First-principles data

formula & space group & case & experiment & functional & remark & result \\
\hline
silver & R$\bar{3}$m, no. 166 & +3% axial strain along [1$\bar{1}$00] at fixed cross-section & - & EAM (force field) & - & E$_{strain}$ 6.904 meV/atom; uniaxial normal stress (compression negative) 4.123 GPa \\
TiSnSSe$_3$ & - & isolated sheet, uniaxial Δa/a$_0$ = +1%, with a the shortest lattice vector & - & WC+SOC & - & N(E) within ~0.2 eV of E$_F$ 0.236 states/eV per atom \\
AuAlTeSe & P4/nmm, no. 129 & - & - & MACE-MPA-0 (machine-learned potential) & without LO-TO splitting & maximum zone-center phonon frequency (no LO-TO splitting) 270 cm^-1 \\
3C-silicon carbide & F$\bar{4}$3m, no. 216 & uniaxially strained by +2% along [001] & unstrained SiC (3C (zinc blende), F-43m): highest zone-centre phonon 797.5 cm⁻¹ (292 K, FTIR reflectance) & GGA-PBEsol & without LO-TO splitting & maximum zone-center phonon frequency (no LO-TO splitting) 797 cm^-1 \\
Hf$_3$NbO$_8$ & I$\bar{4}$2m, no. 121 & uniaxially strained by -1% along [001] & - & GGA-PBE & - & mean lateral strain ε$_{lat}$ 0.108 % \\
Tl2Na3Ag3Se4 & Cm & - & - & GGA-PBE & doubtful & direction-averaged hole mass m$_h$ (harmonic mean) 0.967 m_e \\
cesium nickel chloride & P6$_3$/mmc, no. 194 & uniaxially strained by +2.4% along [0001] & - & r²SCAN & - & mean lateral strain ε$_{lat}$ -0.383 % \\
InB$_3$N$_4$ & Imm2, no. 44 & at p = 3 GPa & - & LDA & doubtful & direction-averaged hole mass m$_h$ (harmonic mean) 0.751 m_e \\
ordered Ga$_{0.5}$Al$_{0.5}$N & P3m1, no. 156 & biaxially strained by -2.4% in the (0001) plane & - & GGA-PBE & - & lattice parameter a 3.096 Å; c-axis length 15.59 Å; crystal density 4.800 g/cc; average nearest-neighbor distance 1.903 Å; shortest Ga–neighbor distance in the first coordination shell 1.921 Å; maximum first-shell Ga–neighbour separation r$_{max}$ 1.976 Å \\
Pt$_3$Ag & Pm$\bar{3}$m, no. 221 & lattice fixed to that of Pt$_3$Zn & - & GGA-PBEsol & doubtful & N(E) within ~0.2 eV of E$_F$ 0.842 states/eV per atom \\
gamma′-Fe$_3$PdN & - & biaxially strained by +1.2% in the (001) plane & - & GGA-PBE & - & magnetization M 1.66 μB per atom \\
GeSi$_2$O$_6$ & C2, no. 5 & uniaxially strained by +3% along [100] & - & PET-OMat-S (machine-learned potential) & without LO-TO splitting & maximum zone-center phonon frequency (no LO-TO splitting) 1093 cm^-1 \\
manganese telluride & P6$_3$/mmc, no. 194 & biaxially strained by +1% in the (0001) plane & MnTe (P63/mmc): ordered moment 4.62 μB (for Mn, at 2 K, by neutron diffraction, on a single crystal) & WC & - & average Fermi velocity 3.235 10⁵ m/s; largest local spin magnetic moment μ$_{spin}$ 3.781 μ_B \\
Ru$_3$Co & Imm2, no. 44 & uniaxially strained by -1.5% along [010] & - & LDA & - & magnetization M 0.07 μB per atom \\
YAl$_2$Si$_2$ & P$\bar{3}$m1, no. 164 & - & - & r²SCAN & doubtful: it includes the strain energy of another functional's geometry & formation enthalpy -0.42 eV per atom \\
ZrTi2MoSi8 & C222 & -3.6% uniaxial strain along [001], other dimensions held & - & GGA-PBE & - & average nearest-neighbor distance 2.531 Å; shortest Zr–neighbor distance in the first coordination shell 2.634 Å; maximum first-shell Zr–neighbour separation r$_{max}$ 2.858 Å \\
Al$_3$PAs$_2$ & I$\bar{4}$m2, no. 119 & - & - & GGA-PBEsol & - & volume per atom 22.0 Å3/atom \\
ZrSnGeSi$_3$N$_8$ & R3m, no. 160 & - & - & LDA & - & computed band-gap energy 0.97 eV \\
Be12Ni & I4/mmm & - & - & PW91 & doubtful & lowest optical phonon frequency at Γ (imaginary shown as negative) 244.7 cm^-1 \\
SnBi$_2$Te$_4$ & - & isolated sheet & - & PET-OMat-S (machine-learned potential) & - & formation enthalpy -0.25 eV per atom \\
BaBiO$_2$I & Cmcm, no. 63 & - & - & PBE+D4 & - & lowest optical phonon frequency at Γ (imaginary shown as negative) 56.35 cm^-1 \\
Y$_2$InGaO$_6$ & P$\bar{6}$m2, no. 187 & uniaxially strained by -1% along [1$\bar{1}$00] & - & PET-OMat-S+D3(BJ) (machine-learned potential) & - & E$_{strain}$ 0.615 meV/atom; uniaxial normal stress (compression negative) -1.502 GPa \\
NiCu & C2/m, no. 12 & uniaxially strained by +1.2% along [010] & - & EAM (force field) & - & E$_{strain}$ 0.957 meV/atom; uniaxial normal stress (compression negative) 2.164 GPa \\
tin disulfide & P6$_3$/mmc, no. 194 & - & SnS2 (P-3m1): formation enthalpy -153.6 kJ/mol, or -0.5307 eV/atom (298 K) & PBE+D3(BJ) & - & formation enthalpy -0.25 eV per atom \\